Computed values

TaMoS2Se2 [P-6m2], +1.5% uniaxial strain along [1-100] / PBE+D3(BJ) / volume: 19.4 Å³/atom
Nb4CN3 [P3m1], biaxially strained by -1.5% in the (0001) plane / PET-MAD-S 1.6 (machine-learned potential) / volume: 13.4 Å³/atom
tetragonal tin monoxide / DFT (LDA) / volume: 16.3 Å³/atom [experiment: volume = 17.48 Å³/atom (diffraction)]
Ti4HfCN4 [R3m], biaxially strained by -2.25% in the (0001) plane / DFT-PBEsol / volume: 9.6 Å³/atom
TiTaMo2 [Imm2], biaxially strained by +2% in the (100) plane / SevenNet-0 (machine-learned potential) / volume: 16.7 Å³/atom
cubic antiperovskite Ca3NP / DFT-PBEsol / volume: 20.4 Å³/atom [experiment: volume = 21.16 Å³/atom (diffraction)]
theta-CuGa2, +1.5% axial strain in the [110] direction / DFT (LDA) / volume: 14.8 Å³/atom [experiment: unstrained CuGa2 (P4/mmm): volume = 15.59 Å³/atom (diffraction)]
PbPtHfO4 [I4mm] / rVV10 / volume: 14.7 Å³/atom
AgCuZn2 [P4/mmm], +4.5% axial strain in the [110] direction / DFT-PBE / volume: 14.8 Å³/atom
TiMo2 [Fmmm] / EAM (force field) / volume: 16.2 Å³/atom
SnSb [P6/mmm] / DFT-r2SCAN / volume: 28.2 Å³/atom [experiment: SnSb (Fm-3m): volume = 28.79 Å³/atom (diffraction)]
L12 La3In [Pm-3m], +2% biaxial strain in the (110) plane / DFT-r2SCAN / volume: 33.5 Å³/atom [experiment: unstrained La3In (Pm-3m): volume = 32.88 Å³/atom (diffraction)]